compound & symmetry & system & method & calculated smallest valence-to-conduction band gap at the same k-point [eV] & measured \\
\hline
sphalerite (zinc sulfide) & - & - & HSE06@PBE & 3.395 & band gap = 3.67 eV (zinc-blende, 298 K, direct, optical absorption) \\
CsCl (cesium chloride) & P6$_{3}$/mmc, No. 194 & - & HSE06 & 5.654 & CsCl (Pm-3m): band gap = 8.3 eV \\
fluorite-type SrCl2 & Fm-3m & +2% biaxial strain in the (001) plane & HSE06@PBE & 6.720 & unstrained SrCl2 (Fm-3m): band gap = 7.5 eV \\
GaN (gallium nitride) & - & 12 GPa & LDA & 2.340 & GaN (P63mc) at ambient pressure: band gap = 3.45 eV (298 K, direct) \\
ordered Mg$_{0.5}$Zn$_{0.5}$Te & P$\bar{4}$m2, No. 115 & biaxially strained by +1% in the (001) plane & WC & 1.455 & - \\
zircon-type yttrium arsenate & - & - & HSE06@PBE & 5.715 & - \\
Li$_{3}$Sb (lithium antimonide) & Fm$\bar{3}$m, No. 225 & biaxially strained by +0.8% in the (001) plane & PBEsol & 2.374 & Li3Sb (Fm-3m): smallest direct gap = 3.1 eV (film, optical) \\
ZnSiN2 & R-3m & - & PBE+D3+U & 3.208 & - \\
3C-silicon carbide & - & under uniaxial strain of -3% in the [001] direction & HSE06 & 5.740 & unstrained SiC (cubic, F-43m): smallest direct gap = 6.0 eV (300 K) \\
rocksalt strontium sulfide & Fm$\bar{3}$m, No. 225 & - & PBEsol & 2.771 & smallest direct gap = 4.83 eV (NaCl type, single crystal, 2 K, direct gap at X point) \\
B3 beryllium selenide & - & 6 GPa & HSE06@PBE & 5.959 & BeSe (zincblende, F-43m) at ambient pressure: smallest direct gap = 5.5 eV (direct gap at zone centre) \\
PtS & P42/mmc & -2.25% uniaxial strain along [001] & HSE06 & 1.951 & unstrained PtS (tetragonal, B17, P42/mmc): optical gap = 0.8 eV (polycrystal) \\
ordered Mg$_{0.5}$Cd$_{0.5}$S & P$\bar{4}$m2, No. 115 & biaxially strained by +3% in the (001) plane & HSE06@PBE & 3.042 & - \\
YSF (yttrium fluorosulfide) & R$\bar{3}$m, No. 166 & - & PBE0@PBE & 5.483 & - \\
ordered Sn$_{0.5}$Ge$_{0.5}$O$_{2}$ & I$\bar{4}$m2, No. 119 & biaxially strained by -3% in the (100) plane & PBEsol & 2.299 & - \\
ZnO (zinc oxide) & - & biaxially strained by -0.8% in the (0001) plane & PBEsol & 0.669 & unstrained ZnO (P63mc): band gap = 3.2 eV (300 K) \\
rutile SnO2 & P42/mnm & at 6 GPa & HSE06 & 2.981 & SnO2 (rutile, P42/mnm) at ambient pressure: band gap = 3.62 eV (298 K) \\
Cu2O & Pn-3m & - & PBE+D3(BJ) & 0.433 & band gap = 2.17 eV (cubic, 298 K) \\
cubic Ca$_{3}$PCl$_{3}$ & - & biaxially strained by -1.5% in the (001) plane & HSE06@PBE & 2.771 & - \\
rocksalt calcium selenide & Fm$\bar{3}$m, No. 225 & - & GW (G0W0@PBE) & 4.652 & smallest direct gap = 4.9 eV (at an unstated temperature) \\
GaAlSb2 & P-4m2 & - & HSE06@PBE & 1.097 & - \\
GaAl2N3 & I-4m2 & - & LDA & 3.471 & GaAl2N3 (alloy, P63mc): band gap = 4.87 eV (film, optical transmittance and reflectance) \\
B1 calcium sulfide & - & under uniaxial strain of +1.2% in the [001] direction & HSE06@PBE & 4.401 & unstrained CaS (NaCl structure, Fm-3m): smallest direct gap = 5.34 eV (2 K, at X) \\
zincblende aluminum phosphide & - & +3.6% [110]/[001] shear strain & GW (G0W0@LDA) & 3.762 & unstrained AlP (cubic, F-43m): smallest direct gap = 3.6 eV (4.2 K, at Γ point) \\